Experimentally, Ta2O5 (phase not stated) has a band gap of 4.1 eV (approximate value). When Ta2O5 (tantalum(V) oxide) (space group Cmmm) is calculated with HSE06@PBE, the calculated widest gap near the Fermi level is 3.977 eV and the calculated gap between filled and empty levels is 3.977 eV. We ran r²SCAN on V_S[0] (site 1 of 8) in ordered Cd0.75Hg0.25S (space group P1) (32-site supercell) and found that its calculated widest gap near the Fermi level is 1.585 eV and its calculated gap between filled and empty levels is 1.585 eV. In experiments on undoped Cu2ZnGeSe4 (tetragonal), the band gap is 1.63 eV. When Al_Cu in stannite CZGSe (space group I-42m) (sublattice concentration 1/10) is calculated with r2SCAN-L, the calculated widest gap near the Fermi level is 0.478 eV and the calculated gap between filled and empty levels is 0.000 eV. We ran vdW-DF3-opt1 on Al_Ga[0] (next to 4 N) in ordered Ga2.5Al0.5N2P (space group R3) (24-site supercell) and found that its calculated widest gap near the Fermi level is 0.552 eV and its calculated gap between filled and empty levels is 0.552 eV. We ran HSE on Cu_Cd in Pb3CdSSe3 (space group P1) (sublattice concentration 1/4) and found that its calculated widest gap near the Fermi level is 1.179 eV and its calculated gap between filled and empty levels is 0.000 eV. We ran WC on Lu_Sr in SrGe2O5 (space group C2/c) (sublattice concentration 1/4) and found that its calculated widest gap near the Fermi level is 2.154 eV and its calculated gap between filled and empty levels is 0.000 eV. We ran DFT-LDA on Mg2AlBiO6 (space group R3) and found that its calculated widest gap near the Fermi level is 3.353 eV and its calculated gap between filled and empty levels is 1.669 eV. When V_S[0] (site 2 of 3) in a sheet of ordered PtS0.75Se1.25 (36-site supercell) is calculated with HSE, the calculated widest gap near the Fermi level is 0.976 eV and the calculated gap between filled and empty levels is 0.976 eV. Measurements on undoped SnO2 (tetragonal) find a band gap of 3.6 eV (bulk value). We ran mBJ on O_i[0] in anatase-type stannic oxide (30-site supercell) and found that its calculated widest gap near the Fermi level is 2.792 eV and its calculated gap between filled and empty levels is 2.792 eV. When TeI4 (space group P-1) is calculated with DD-PBE0, the calculated widest gap near the Fermi level is 1.710 eV and the calculated gap between filled and empty levels is 1.710 eV. When K4PdP2S8 (space group P-1) is calculated with GGA-PBEsol, the calculated widest gap near the Fermi level is 1.694 eV and the calculated gap between filled and empty levels is 1.694 eV. Measurements on Al2O3 (phase not stated) find a band gap of 8.8 eV (approximate). We ran GW (G0W0@HSE06) on Al2O3 (aluminium oxide) (space group P21/c) and found that its calculated widest gap near the Fermi level is 7.471 eV and its calculated gap between filled and empty levels is 7.471 eV. When Zn2SiO5 (space group Cm) is calculated with PBEsol+U, the calculated widest gap near the Fermi level is 2.179 eV and the calculated gap between filled and empty levels is 2.179 eV. We ran vdW-DF-C09 on Sb_Ti in Li2Ag2TiS4 (space group I-42m) (sublattice concentration 1/4) and found that its calculated widest gap near the Fermi level is 1.075 eV and its calculated gap between filled and empty levels is 0.107 eV. We ran GGA-PBEsol on a neutral Ru-on-I antisite (site 2 of 5) in Y6RuI10 (space group P-1) (34-atom cell) and found that its calculated widest gap near the Fermi level is 0.247 eV and its calculated gap between filled and empty levels is 0.071 eV. When a neutral Al vacancy (site 1 of 2) in In3GaAl2P6 (space group Cm) (36-atom cell) is calculated with DD-RSH-CAM (remark: doubtful: a hybrid seldom loses a moment, so this one has probably kept a false state from its start), the calculated widest gap near the Fermi level is 0.943 eV, the calculated gap between filled and empty levels is 0.000 eV, the net spin moment of the cell is 0.000 μB and the largest spin moment on one atom is 0.000 μB. When Se_Sb[0] in Ag3SbSe3 (space group R-3) (28-site supercell) is calculated with HSE, the calculated widest gap near the Fermi level is 0.347 eV and the calculated gap between filled and empty levels is 0.000 eV. We ran SCAN+rVV10 on ordered In0.125Ga0.5Al0.375N (space group Pm) and found that its calculated widest gap near the Fermi level is 2.316 eV and its calculated gap between filled and empty levels is 2.316 eV. In experiments on undoped Cu2ZnGeS4 (I-4), the band gap is 2.25 eV (single crystal, spectroscopic ellipsometry at room temperature). When Pb substituting for Cu (site 1 of 2) in kesterite Cu2ZnGeS4 (space group I-4) (1 in 8) is calculated with HSE, the calculated widest gap near the Fermi level is 1.268 eV and the calculated gap between filled and empty levels is 0.000 eV. We ran B1WC on PbTi2O5 (space group Pmmn) and found that its calculated widest gap near the Fermi level is 3.983 eV and its calculated gap between filled and empty levels is 3.983 eV. We ran HSE on Zn_Tl (site 1 of 2) in RbScTl2Cl6 (space group R3) (x_Zn = 12.5%) and found that its calculated widest gap near the Fermi level is 3.621 eV, its net spin moment of the cell is 1 μB and its largest spin moment on one atom is 0.278 μB. Experimentally, undoped KF (Fm-3m) has a band gap of 10.8 eV. When Br substituting for F in KF (space group Pm-3m) (1 in 16) is calculated with evGW0@r2SCAN, the calculated widest gap near the Fermi level is 9.701 eV and the calculated gap between filled and empty levels is 9.701 eV. Experimentally, undoped MgTe (phase not stated) has a band gap of 3.49 eV. We ran GGA-PBEsol on Ca_Mg in NiAs-type magnesium telluride (sublattice concentration 1/24) and found that its calculated widest gap near the Fermi level is 0.932 eV and its calculated gap between filled and empty levels is 0.932 eV. When Y7RuO12 (space group P1) (pair arrangement: intermediate) is calculated with r2SCANh, the calculated widest gap near the Fermi level is 1.892 eV, the calculated gap between filled and empty levels is 1.892 eV, the net spin moment of the cell is 2 μB and the largest spin moment on one atom is 0.757 μB. We ran GGA-PBEsol on In_Mn in MnS (manganese monosulfide) (space group I-4m2) (sublattice concentration 1/16) and found that its calculated widest gap near the Fermi level is 0.707 eV and its calculated gap between filled and empty levels is 0.000 eV. We ran B3LYP on TlCuHfSe3 (space group Cmcm) and found that its calculated widest gap near the Fermi level is 1.772 eV and its calculated gap between filled and empty levels is 1.772 eV. When undoped Li2O (Fm-3m) is measured, the band gap is 8.0 eV (single crystal). When Hf_Li in Li2O (lithia) (space group Fm-3m) (sublattice concentration 1/32) is calculated with HSE, the calculated widest gap near the Fermi level is 4.410 eV and the calculated gap between filled and empty levels is 0.000 eV. As measured, CsSn2Br5 (I4/mcm) has an optical gap of 3.3 eV (powder, diffuse reflectance). When CsSn2Br5 (space group Fmmm) is calculated with GGA-PBEsol, the calculated widest gap near the Fermi level is 2.303 eV and the calculated gap between filled and empty levels is 2.303 eV. When Cl_Se in Mg2CuGaSe4 (space group I-42m) (sublattice concentration 1/20) is calculated with HISS, the calculated widest gap near the Fermi level is 1.338 eV, the calculated gap between filled and empty levels is 0.987 eV, the net spin moment of the cell is 1 μB and the largest spin moment on one atom is 0.283 μB. In experiments on LiO (P63/mmc), the optical gap is 3.0 eV (powder, 295 K, UV/Vis diffuse reflectance). We ran r²SCAN on hexagonal lithium peroxide and found that its calculated widest gap near the Fermi level is 2.765 eV and its calculated gap between filled and empty levels is 2.765 eV. We ran GGA-PBEsol on substitutional B on the Zn site in ordered Mg$_{0.5}$Zn$_{0.5}$Sc$_{2}$O$_{4}$ (space group No. 160) (1 in 4) and found that its calculated widest gap near the Fermi level is 3.962 eV and its calculated gap between filled and empty levels is 0.000 eV. When Mg0.5Zn0.5O (alloy) is measured, the band gap is 4.5 eV (film, metastable solid solution). When V_Mg[0] in ordered Mg0.5Zn0.5O (space group P-4m2) (32-site supercell) is calculated with GW (G0W0@r2SCAN) (remark: doubtful), the calculated widest gap near the Fermi level is 1.724 eV.